formula	symmetry	system	lab value	method	remark	result
ScGaAl2Sb4	Cm	-	-	r²SCAN	-	calculated energy gap 1.01 eV
GaBP<sub>2</sub>	P3m1	uniaxial strain ε = -1% along [0001]	-	PBE	-	elastic strain energy 1.458 meV/atom; uniaxial tensile stress (negative in compression) -2.882 GPa
Na<sub>2</sub>Mn<sub>2</sub>AsSb	P4mm	-	-	PBEsol	-	net spin moment 0.00 μ_B/atom
FeCoNi2	Pmm2	+1% uniaxial strain along [001]	-	LDA	-	net spin moment 1.36 μ_B/atom
Ba<sub>2</sub>LaAg<sub>5</sub>O<sub>6</sub>	C2/m	-	-	PBEsol	-	mean radius of the first coordination shell around the oxygen site 2.441 angstrom
GeHg<sub>2</sub>SnO<sub>5</sub>	P3m1	-	-	SevenNet-l3i5 (machine-learned potential)	doubtful: it includes the strain energy of another functional's geometry	formation energy from the elements -0.88 eV per atom
In<sub>6</sub>As<sub>5</sub>Sb	P3m1	(11-20)-plane biaxial strain: -3%	-	r²SCAN	-	calculated energy gap 0.00 eV
SnCdGe<sub>2</sub>N<sub>4</sub>	Cm	in the unit cell of SnZnGe<sub>2</sub>N<sub>4</sub>	-	PBEsol	-	calculated energy gap 0.21 eV
SiC	P-6m2	-	-	non-SCC DFTB (tight binding)	-	relative total energy (Pmma phase taken as zero) 913.5 meV/atom
CaMgPt6O8	Pm-3	-	-	PBE	-	lattice parameter a 5.820 angstrom; density ρ 11.48 g/cm^3; average nearest-neighbor distance ⟨d<sub>NN</sub>⟩ 2.119 angstrom
MoOs<sub>2</sub>Al	Fm-3m	-	-	PBEsol	-	lowest q = 0 optical phonon frequency ν<sub>opt</sub> (minus sign if imaginary) 178.2 cm⁻¹
ZrTi2GeO8	Cm	+4.5% shear strain between [100] and [010]	-	LDA	doubtful	directionally averaged hole effective mass (harmonic mean) 2.532 m0
InN	P-6m2	-	-	optB86b-vdW	doubtful: it includes the strain energy of another functional's geometry	energy difference ΔE with respect to the wurtzite phase 526.1 meV/atom
Ti<sub>2</sub>PdNiSi<sub>4</sub>	Pm	under an applied pressure of 3 GPa	-	PBEsol	-	lattice parameter a 4.709 angstrom; unit-cell parameter b 3.692 angstrom; lattice constant c 6.245 angstrom; density ρ 5.713 g/cm^3; average nearest-neighbor distance ⟨d<sub>NN</sub>⟩ 2.392 angstrom; min. Si–1NN distance 2.347 angstrom
PdAu<sub>6</sub>AgIn<sub>2</sub>	P3m1	-	-	PBE	-	average volume per atom 20.7 Å³/atom
CdZnO2	P4/nmm	on the lattice of GeZnO2	-	PBEsol	-	average nearest-neighbor distance ⟨d<sub>NN</sub>⟩ 2.040 angstrom; mean distance d<sub>avg</sub> of the 4 nearest atoms from the Cd site 2.135 angstrom
HfZrGa6	I4mm	-	-	PET-OMat-S (machine-learned potential)	-	Hill shear modulus 51.32 GPa; Young's modulus (Voigt–Reuss–Hill average) 129.9 GPa; elastic stiffness c11 158.7 GPa; elastic stiffness c12 57.49 GPa; elastic stiffness c13 60.15 GPa; elastic stiffness c33 160.4 GPa
NiBrI	R3m	+1.5% biaxial strain in the (0001) plane	-	rev-vdW-DF2	-	strain perpendicular to the (0001) plane -0.961 %
CoGe3Ni2Si3	I-4m2	on the lattice of CoPd3Ni2Si3	-	PBEsol	-	average DOS within approximately ±0.2 eV of the Fermi level 0.245 states/eV per atom
ScTaO<sub>4</sub>	Cmmm	-	-	PBE	doubtful	effective mass of electrons 0.86 m0
Mg<sub>2</sub>AuIn	Pmm2	-	-	PBE	-	lattice parameter a 3.461 angstrom; unit-cell parameter b 4.512 angstrom; lattice constant c 5.412 angstrom; density ρ 7.081 g/cm^3; average nearest-neighbor distance ⟨d<sub>NN</sub>⟩ 2.918 angstrom; min. In–1NN distance 2.987 angstrom
Cd<sub>3</sub>CSe	Pmmm	-	-	LDA	-	average DOS within approximately ±0.2 eV of the Fermi level 0.142 states/eV per atom
MnAuSb	P4/nmm	-	MnAuSb (F-43m): volume = 21.58 Å³/atom (diffraction)	LDA	-	average volume per atom 19.3 Å³/atom
Na<sub>3</sub>SbSeS<sub>3</sub>	R3m	(0001)-plane biaxial strain: -1.5%	-	LDA	doubtful	effective mass of electrons 0.74 m0